GeBi₂Se₄ (R3̄m, rhombohedral), under 1.5 GPa pressure / r2SCAN / theoretical smallest valence-to-conduction band gap at the same k-point 0.539 eV
TiSnO₄ (Cmmm, orthorhombic) / PBEsol (remark: without LO-TO splitting) / maximum zone-center phonon frequency (no LO-TO splitting) 761 cm-1
RaPtBr₆ (R3̄m, rhombohedral) / PBE0-1/3 / theoretical band-gap energy 3.34 eV
Ni₅Au (P4/mmm, tetragonal) / EAM (force field) / softest optical mode frequency at q = 0 (negative if unstable) 68.12 cm-1
WTa₂S₂Se₄ (Cm, monoclinic) / r2SCAN+D3(BJ) / softest optical mode frequency at q = 0 (negative if unstable) 73.21 cm-1
TaVGe (P4/nmm, tetragonal) / LDA (VWN) / density of electronic states g(E) within roughly 0.2 eV on either side of the Fermi level 0.602 states/eV per atom
Na₃VO₄ (P4̄3m, cubic) / PBEsol / theoretical smallest valence-to-conduction band gap at the same k-point 4.058 eV
GaAl₅As₅Sb (P3m1, trigonal) / SCAN / hole eff. mass (directional harmonic avg.) 0.269 m_0
ordered HgSe₀.₅S₀.₂₅Te₀.₂₅ (Pm, monoclinic) / r2SCAN / average volume per atom 30.1 Å³/atom
CaAl₂Ge₂O₈ (P3̄, trigonal), lattice fixed to that of SrAl₂Ge₂O₈ / WC / theoretical smallest valence-to-conduction band gap at the same k-point 3.710 eV
InAl4P3As2 (Imm2), -3.6% biaxial strain in the (001) plane / SevenNet-l3i5 (machine-learned potential) / softest optical mode frequency at q = 0 (negative if unstable) 61.66 cm-1
NdIr2 (Fd-3m) / r2SCAN / ΔEf -0.73 eV atom⁻¹ [measured: formation enthalpy = -203 kJ/mol, or -0.701 eV per atom (give or take 0.016, by direct synthesis calorimetry)]
K₃P (P6₃/mmc, hexagonal), +3.6% biaxial strain in (0001), no Poisson relaxation / r2SCAN / avg. in-plane stress (+ = tension) 1.271 GPa
ordered YTe₀.₅Se₁.₅ (P4̄m2, tetragonal) / HSE06 / density of electronic states g(E) within roughly 0.2 eV on either side of the Fermi level 0.152 states/eV per atom
MgCN₂ (R3̄m, rhombohedral), under 12 GPa pressure / r2SCAN / change in cell volume -9.405 %
LaPt₂PdSi₂ (P3̄m1, trigonal) / r2SCAN / a-axis length 4.213 angstrom / cell length c 7.055 angstrom / ρ_calc 10.59 g/cc / average nearest-neighbor distance 2.618 angstrom
KSr2O6I (R-3) / SevenNet-l3i5 (machine-learned potential) (remark: without LO-TO splitting) / maximum zone-center phonon frequency (no LO-TO splitting) 661 cm-1
Rb₄H₄TeSSe₂ (Cm, monoclinic) / PBEsol / me* 0.34 m_0
Ba₂Rh₂Zn (R3̄m, rhombohedral) / HISS / softest optical mode frequency at q = 0 (negative if unstable) 24.47 cm-1
WPt₂Ni (P4/mmm, tetragonal) / WC / density of electronic states g(E) within roughly 0.4 eV on either side of the Fermi level 1.349 states/eV per atom
ordered Hf₀.₂₅Zr₀.₇₅GaSb (I4mm, tetragonal) / PET-MAD-S 1.6 (machine-learned potential) / G_Hill 45.45 GPa / Young's modulus (Voigt–Reuss–Hill average) 115.1 GPa / second-order elastic constant C11 182.1 GPa / second-order elastic constant C12 -9.23 GPa / second-order elastic constant C13 66.97 GPa / second-order elastic constant C33 126.6 GPa
ordered BeZnTe₀.₅S₁.₅ (Pm, monoclinic) / PBEsol / me* 0.32 m_0
BaAu2O4 (I41/a), +2.4% uniaxial strain along [001], other dimensions held / r2SCAN / average nearest-neighbor distance 2.126 angstrom / shortest Ba–X distance (X in the first shell) 2.768 angstrom / longest Ba bond length in the first coordination shell 2.830 angstrom
BaHfAu2Ga2 (P-6m2) / rSCAN / density of electronic states g(E) within roughly 0.2 eV on either side of the Fermi level 0.451 states/eV per atom